Simulation summary

hexagonal molybdenum mononitride (P6_3/mmc), +0.75% uniaxial strain parallel to [0001] / PBEsol / mean atomic volume 9.8 Å³ per atom; vs lab value: unstrained MoN (P63mc): volume = 10.01 Å³/atom (diffraction)
hexagonal Al1 Ge2 Zr6 (P-62m) / LDA / mean atomic volume 19.5 Å³ per atom